Formula, Symmetry, System, Functional, Remark, Result, experimental value
WZ aluminum arsenide, -, -, GW (G0W0@PBE), -, theoretical minimum direct energy gap 2.337 eV, "AlAs (zincblende, F-43m): smallest direct gap = 3.02 eV (300 K, earlier measurement quoted from literature)"
rock-salt cadmium telluride, -, -, GGA-PBEsol, -, density of electronic states g(E) within roughly 0.2 eV on either side of the Fermi level 0.438 states/eV per atom; mean magnitude of the group velocity on the Fermi surface 5.696 10⁵ m/s, -
trigonal Bi4GeTe7, P-3m1, +1% (0001) biaxial strain, GFN1-xTB (tight binding), -, average volume per atom 29.0 A^3/atom, -
tetragonal CuW, P4/mmm, -3% (001) biaxial strain, PET-OMAD-S (machine-learned potential), without LO-TO splitting, highest Γ-point phonon frequency 238 1/cm, -
tetragonal Co2IrNi, P4/mmm, -, GGA-PBE, -, lowest zone-centre optic mode frequency (negative when imaginary) 117.2 1/cm, -
β-Li3PO4, Pmn21, +0.75% biaxial strain in the (100) plane, GGA-PBE, -, energy relative to the unstrained structure 0.276 meV per atom; mean biaxial stress (tension positive) 0.991 GPa, -
Pb2Si3, C2/m, -, PET-OMat-S (machine-learned potential), -, lowest zone-centre optic mode frequency (negative when imaginary) 33.46 1/cm, -
orthorhombic lead chloride, -, "+1.6% [100] uniaxial strain, lateral dimensions fixed", r²SCAN, -, energy relative to the unstrained structure 0.830 meV per atom; applied uniaxial stress (σ > 0 for tension) 0.606 GPa, -
trigonal Ga4S3Se5Tl4, P3m1, -, PET-MAD-S 1.6+D3(BJ) (machine-learned potential), -, average volume per atom 26.3 A^3/atom, -
monoclinic Mg4SSeTe2, Pm, 1.5 GPa, GGA-PBE, -, unit cell dimension a 6.011 Å; lattice parameter b 4.314 Å; c 8.710 Å; calculated density 3.407 g/cc; average distance from each atom to its closest neighbor 2.562 Å; mean distance d_avg of the 4 nearest atoms from the Mg site 2.645 Å, -
monoclinic AlGa2N4Y, Pm, -, PET-OMAD-S+D3(BJ) (machine-learned potential), -, K_0 162 GPa, -
cubic NiPtSi, F-43m, -, vdW-DF-cx, -, total DOS at the Fermi energy 0.585 states/eV per atom; mean magnitude of the group velocity on the Fermi surface 6.814 10⁵ m/s, -